First-principles data

## ordered Zr0.5Ti0.5Ta2Mo3 (space group C2/m), under an applied pressure of 2.5 GPa
GGA-PBEsol results
average volume per atom: 16 Å³ per atom

## BaSr2InO (space group P4/mmm)
HSE results
average volume per atom: 30 Å³ per atom

## Nb2Co (space group I4/mcm)
MS-B86bl results
average volume per atom: 15 Å³ per atom

## LaPt3 (space group Pm-3m)
HISS results
average volume per atom: 19 Å³ per atom
experimental value: volume 16.91 Å³/atom (diffraction)

## NbPd2 (space group Immm), (100) biaxial strain, ε = -3%
GGA-PBEsol results
average volume per atom: 15 Å³ per atom

## Rb2Li2ThO4 (space group C2/m)
r²SCAN results
average volume per atom: 16 Å³ per atom

## Ag2SeO4 (space group Fddd)
MACE-MPA-0 (machine-learned potential) results
average volume per atom: 16 Å³ per atom
experimental value: volume 14.60 Å³/atom (diffraction)

## CsCl2 (space group I4/mmm)
AM05 results
average volume per atom: 41 Å³ per atom

## FeCu4S4 (space group I-42m), at 1.5 GPa
PET-OMat-S (machine-learned potential) results
average volume per atom: 16 Å³ per atom

## Ti2AlCu (space group P4/mmm)
HSE12 results
average volume per atom: 15 Å³ per atom

## scheelite-type PbWO4 (space group I41/a)
PET-OMat-S (machine-learned potential) results
average volume per atom: 16 Å³ per atom
experimental value: volume 14.91 Å³/atom (diffraction)

## MgZr3P (space group Pm-3m)
r²SCAN results
average volume per atom: 24 Å³ per atom